Simulation summary

compound; symmetry; case; experiment; method; remark; result
ordered AlP0.5As0.5; #26; external pressure of 6 GPa; -; DFT-PBEsol; -; volume 20.3 Å³/atom
CsAgF2; R-3m; -; -; DFT-PBEsol; -; bulk modulus 15 GPa
Sr4CdHgP2As2; Pm; -; -; DFT-r2SCAN; -; mean distance from the Hg site to its 3 nearest neighbours 2.636 Å
BaFeSO6; #149; -; -; DFT-r2SCAN; -; lowest optical phonon at the zone centre (negative if imaginary) 98.53 cm⁻¹
GaAl4N5; I4/m; +1% uniaxial strain along [001]; -; AM05; -; calculated band gap 3.29 eV
KInSi2O6; C2/c; -; -; DFT-HSE06; doubtful; hole mass (harmonic mean over directions) 2.663 m_e
K2NaInF6; #87; fixed Rb2NaInF6 cell; -; SevenNet-l3i5 (machine-learned potential); -; lowest optical phonon at the zone centre (negative if imaginary) -50.77 cm⁻¹
Lu4PAsBiSb; #10; -; -; DFT-HSE06; -; "density of states within about 0.2 eV of the Fermi level 0.096 states/eV per atom; shear modulus (Hill average) 50.28 GPa; Young's modulus (Hill average) 123.0 GPa; Poisson's ratio (Hill average) 0.223; longitudinal speed of sound in a polycrystal 3.898 km/s; transverse speed of sound in a polycrystal 2.328 km/s"
NaBaSrO6I; R3; -; -; DFT-r2SCAN; -; energy of formation -1.81 eV/atom
chalcopyrite AgAlS2; -; +2.4% isotropic strain within the (001) plane; -; PET-OMAD-S (machine-learned potential); -; "lowest optical phonon at the zone centre (negative if imaginary) 35.34 cm⁻¹; mean lattice thermal conductivity at 300 K 1.164 W/(m K); lattice thermal conductivity across the c axis at 300 K 1.205 W/(m K); lattice thermal conductivity along the c axis at 300 K 1.083 W/(m K); mean lattice thermal conductivity at 300 K with a single isotope of each element 1.168 W/(m K)"
Hf4InAl; P-6m2; -; -; MACE-MPA-0 (machine-learned potential); -; volume 20.8 Å³/atom
PtPd3Mn4; I4/mmm; -1.2% uniaxial strain along [100]; -; DFT-HSE06; -; calculated band gap 0.00 eV
wurtz-stannite Cu2ZnSiS4; -; +0.75% isotropic strain within the (001) plane; unstrained Cu2ZnSiS4 (Pmn21): volume = 18.26 Å³/atom (296 K, diffraction); DFT-r2SCAN; -; volume 18.1 Å³/atom
D019 MoIr3; -; -; -; PET-OMAD-S (machine-learned potential); -; energy of formation -0.34 eV/atom
HfSn3SSe7; #156; -1.2% isotropic strain within the (0001) plane; -; r²SCAN+D3(BJ); without LO-TO splitting; top optical phonon 328 cm-1
Ag2Ga2GeO6; #12; -; -; B3LYP; -; "shear modulus (Hill average) 39.49 GPa; Young's modulus (Hill average) 106.4 GPa; highest zone-centre vibration of the computed cell 659.0 cm⁻¹; Poisson's ratio (Hill average) 0.347; longitudinal speed of sound in a polycrystal 5.292 km/s; transverse speed of sound in a polycrystal 2.562 km/s"
KTlPbI4; #8; -; -; r²SCAN+rVV10; -; calculated band gap 2.69 eV
Hf2Ni2Sn; #65; -; -; PET-OMat-S (machine-learned potential); -; bulk modulus 126 GPa
Hg5Zn2Se7; #119; -; -; Stillinger-Weber (force field); -; lowest optical phonon at the zone centre (negative if imaginary) 25.31 cm⁻¹
Ga2TaBiO8; #65; -; -; DFT-PBEsol; -; bulk modulus 192 GPa
TaAgGe2; #129; -; -; WC; -; energy of formation -0.09 eV/atom
SrCaPt3Zn; #160; -1.5% [1-100] uniaxial strain; -; DFT (LDA); -; volume 18.1 Å³/atom
Na2TlInCl4; #10; -; -; DFT-r2SCAN; -; "density 3.897 g/cm³; mean distance to the nearest neighbour 2.923 Å; lattice constant a 7.157 Å; lattice constant b 4.132 Å; lattice constant c 7.684 Å; β of the conventional cell 108.1 °"
Sn3SbO4F3; #146; -; -; DFT-r2SCAN; without LO-TO splitting; top optical phonon 760 cm-1
Hf2TlN; #194; -; -; PET-OMat-S (machine-learned potential); -; energy of formation -0.94 eV/atom
InAl3Ga3P4Sb3; Cm; +1.5% biaxial strain in the (001) plane; -; SevenNet-0+D3(BJ) (machine-learned potential); -; volume 24.3 Å³/atom
Ca3La3AsP2S3; Cm; -; -; HISS; -; "longitudinal speed of sound in a polycrystal 5.402 km/s; transverse speed of sound in a polycrystal 3.191 km/s; elastic Debye temperature 354.4 K"
ordered Zr4Al0.5In0.5; #83; -; -; DFT-HSE06; -; "density of states within about 0.4 eV of the Fermi level 0.750 states/eV per atom; shear modulus (Hill average) 43.61 GPa; Young's modulus (Hill average) 113.4 GPa; highest zone-centre vibration of the computed cell 297.8 cm⁻¹; energy of mixing from Zr4Al and Zr4In in the I4/m structure -13.77 meV/atom; Poisson's ratio (Hill average) 0.301"
KCuH2; C2/m; +1% uniaxial strain along [001]; -; DFT-PBEsol; -; volume 15.6 Å³/atom
Fr4Ag3AuS4; #12; -; -; DFT-PBEsol; -; volume 34.3 Å³/atom
V2Ru; #139; -; -; DFT-r2SCAN; -; "density 8.489 g/cm³; mean distance to the nearest neighbour 2.569 Å; lattice constant a 2.965 Å; lattice constant c 9.033 Å; mean distance from the V site to its 14 nearest neighbours 2.750 Å"
ordered Mg0.75Hg0.25S; #215; -; -; DFT (LDA); -; "Poisson's ratio (Hill average) 0.369; longitudinal speed of sound in a polycrystal 4.828 km/s; transverse speed of sound in a polycrystal 2.197 km/s; elastic Debye temperature 261.2 K"